Simulation summary

Cu₁₁Ga₉ in P2/m, no. 10; r2SCAN meta-GGA; Cu 3d orbital occupancy per atom: 9.7; normalized first moment of the occupied Cu 3d projected density of states about EF: -3.77 eV; Ga 4s orbital occupancy per atom: 1.2; normalized first moment of the occupied Ga 4s projected density of states about EF: -6.81 eV; Ga 4p orbital occupancy per atom: 2.4; normalized first moment of the occupied Ga 4p projected density of states about EF: -4.01 eV
rhodium(III) sulfide (Rh₂S₃) in R3̄c, no. 167; r2SCAN meta-GGA; atomic volume: 16.3 Å³/atom [measured: Rh2S3 (Pbcn): volume 15.54 Å³/atom (diffraction)]
LaYRhPd in Amm2, no. 38; r2SCAN meta-GGA; atomic volume: 23.0 Å³/atom
Ca₃PuHf₂N₆ in C2/m, no. 12; r2SCAN meta-GGA; Pu 6d orbital occupancy per atom: 1.7; VBM-referenced center of mass of the occupied Pu 6d partial DOS: -3.41 eV; Pu 5f orbital occupancy per atom: 5.0; VBM-referenced center of mass of the occupied Pu 5f partial DOS: -1.19 eV; Hf 5d orbital occupancy per atom: 2.0; VBM-referenced center of mass of the occupied Hf 5d partial DOS: -3.40 eV
TlCuScS₃ in P2₁/m, no. 11; r2SCAN meta-GGA; Tl-6s N(EF) per eV per Tl atom: 0.12; Tl-6p N(EF) per eV per Tl atom: 0.027; Cu-3d N(EF) per eV per Cu atom: 0.68; Sc-3d N(EF) per eV per Sc atom: 0.095; S-3p N(EF) per eV per S atom: 0.54
C₆H₁₄N₄O₆Zn in P1̄, no. 2; HSE06 hybrid DFT; theoretical band gap Eg: 6.57 eV
Sr2Zn3Al4Ge in P-4m2; r2SCAN meta-GGA; mean atoms-in-molecules (AIM) basin volume for Sr: 19.1 Å³; mean atoms-in-molecules (AIM) basin volume for Zn: 25.0 Å³; mean atoms-in-molecules (AIM) basin volume for Al: 16.2 Å³; mean atoms-in-molecules (AIM) basin volume for Ge: 29.2 Å³
GaMo₃S₆ in Imm2, no. 44; r2SCAN meta-GGA; distance to the convex hull: 29 meV/atom; cohesion energy: 4.63 eV/atom; ρ: 5.06 g/cm^3
Ca₂GeS₄ in P2₁, no. 4; r2SCAN meta-GGA; valence-band separation Ev1 − Ev2: 0.01 eV
Zr₅O₂N in C2/c, no. 15; r2SCAN meta-GGA; interband contribution to ε2 at 0.5 eV: 50; interband contribution to ε2 at 0.75 eV: 37; interband contribution to ε2 at 1 eV: 27; interband contribution to ε2 at 1.25 eV: 21; interband contribution to ε2 at 1.5 eV: 23; interband contribution to ε2 at 2 eV: 17
CdZnMnTe₃ in Imm2, no. 44; r²SCAN+rVV10 shifted to the HSE06 gap; theoretical absorption onset energy minus bandgap: 0.05 eV; absorption threshold for vertical transitions at α = 10 μm⁻¹: 3.09 eV; α_dir(589 nm): 0.00 per μm; maximum theoretical PV efficiency for a 0.5-micrometer-thick absorber (direct absorption only): 15.2 %
HoPdIn in P6̄2m, no. 189; r2SCAN meta-GGA; In 5p orbital occupancy per atom: 2.3; normalized first moment of the occupied In 5p projected density of states about EF: -2.40 eV